First-principles data

## SrAu5 in P6/mmm
DFT-PBEsol results
cell volume per atom: 20.7 Å³ per atom
experiment: volume = 21.10 Å³/atom (diffraction)

## SC16 gallium(III) arsenide
N12 results
cell volume per atom: 20.7 Å³ per atom
experiment: GaAs (F-43m): volume = 22.59 Å³/atom (diffraction)

## Ti3SbO2 in P-3m1
DFT-PBEsol results
cell volume per atom: 12.6 Å³ per atom

## Ti2SiN in R-3m
PET-MAD-S 1.6 (machine-learned potential) results
cell volume per atom: 12.5 Å³ per atom

## CdZnSSe in R3m
DFT-PBEsol results
cell volume per atom: 23.6 Å³ per atom

## YNiGeSi in Cmcm
PET-OMat-S (machine-learned potential) results
cell volume per atom: 17.0 Å³ per atom

## CdHgZn2Te4 in Cm, +1% biaxial strain in the (001) plane
DFT-PBEsol results
cell volume per atom: 31.4 Å³ per atom

## Ti3Nb2V2N7 in R3m, +2.25% biaxial strain in the (0001) plane
DFT-r2SCAN results
cell volume per atom: 9.8 Å³ per atom